According to PBE+D3, cadmium metal [#191] has a volume of 22.3 Å³/atom. Experimentally, Cd (P63/mmc) has a volume of 21.59 Å³/atom (diffraction).

At the MACE-MPA-0 (machine-learned potential) level, ScNbH2 [Pmmm] (+2.4% uniaxial strain along [100], other dimensions held) shows an energy relative to the unstrained cell of 3.158 meV/atom and a uniaxial stress, positive in tension of 3.509 GPa.

At the DFT (PBE) level, Ga₂Al₂N₃As [#8] shows a volume of 13.8 Å³/atom.

According to PBE0, KTlBr2 [P-3m1] (on the lattice of KTlI2) has a theoretical band gap of 4.90 eV.

According to DFT (PBEsol), CoNiSi4 [P4/mmm] (+1% biaxial strain in the (001) plane) has a lattice constant a of 3.808 Å, a lattice constant c of 5.275 Å, a density of 4.991 g/cm³, a mean distance to the nearest neighbour of 2.309 Å, a shortest distance from Co to its first shell of neighbours of 2.305 Å and a longest distance from Co to its first shell of neighbours of 2.305 Å.

At the EAM (force field) level, L10 AuCu (+2% (001) biaxial strain) shows an energy relative to the unstrained cell of 1.520 meV/atom and a mean in-plane stress, positive in tension of 0.738 GPa.

According to DFT (r2SCAN), AuCdIn₈ [#21] has a theoretical band gap of 0.00 eV.

According to PBE+D3(BJ), MgSn₃O₄ [#99] (under an applied pressure of 6 GPa) has a theoretical smallest direct gap of 1.423 eV.

At the DFT (PBE) level, Ba₂TiSnO₆ [#123] (under uniaxial strain of +4.5% in the [110] direction) shows a hole mass (harmonic mean over directions) of 1.154 m_e.

According to rigid-ion Morse (force field), MgZnO₂ [#31] has an energy relative to the P3m1 order of -1.080 meV/atom.

At the DFT (PBE) level, Na2BiNbO6 [R3] shows a volume of 13.1 Å³/atom.

At the PET-MAD-S 1.6 (machine-learned potential) level, h-scandium mononitride shows an energy of formation of -2.09 eV/atom. Experiment gives ScN (Fm-3m) a formation enthalpy of -75 kcal/mol (298 K).